At the r2SCAN level, CrNb2BC2 (space group Cmcm, No. 63) shows a net moment of 0.00 μB/atom.
According to HSE06, SnZnMgO4 (space group P4_122, No. 91) has a volume of 11.5 Å³/atom.
According to G0W0 from r²SCAN, MnNi7O8 (space group Fm-3m, No. 225) (start: r²SCAN) has a band gap by G0W0 from r2SCAN of 2.48 eV, a splitting of the conduction edge between the spins by G0W0 from r2SCAN of 0.00 eV and a splitting of the valence edge between the spins by G0W0 from r2SCAN of 0.74 eV.
According to r2SCAN, a neutral selenium monovacancy (VSe) in 2H-molybdenum(IV) selenide (Se-rich) has a defect formation energy of 2.91 eV.
At the r2SCAN level, GaTi3O (space group Cmcm, No. 63) shows a density of 5.67 g/cm³, an energy above competing phases of -21 meV/atom, a cohesive energy of 5.40 eV/atom and a states at Fermi level of 0.65 per eV per atom.
At the RPBE level, the Hg8Cu3Pd4 (0 0 1) surface (space group I4/mmm, No. 139) (slab: large) shows an adsorption energy of O by RPBE of 2.18 eV, an adsorption energy of OOH by RPBE of 3.97 eV and an adsorption energy of O less that of OOH by RPBE of -1.79 eV.
According to r2SCAN, Mg3WO6 (space group R-3) has a volume of 10.4 Å³/atom.
According to r²SCAN+rVV10, the Al6In8ZnSiP16 (1 1 1) surface (space group P-4, No. 81) has a surface energy of 1.21 J/m2.
At the a hybrid's calculation of manganese's light (HSE06 ΔSCF on r²SCAN+U's structure, scaled to measurement) level, ZrCaLi2F8 (space group I-4m2, No. 119) shows an energy of Mn²⁺'s emission of 2.18 eV.
At the r2SCAN level, Cu8Ti6O3 (space group P-3, No. 147) shows a net moment of 0.00 μB/atom.
At the r²SCAN+rVV10 level, the CdAg2SiTeSe3 (0 0 1) surface (space group Cm, No. 8) shows a surface energy of 0.36 J/m2.
According to r²SCANh, VCoO4 (space group Cmcm, No. 63) has a net moment of 0.00 μB/atom.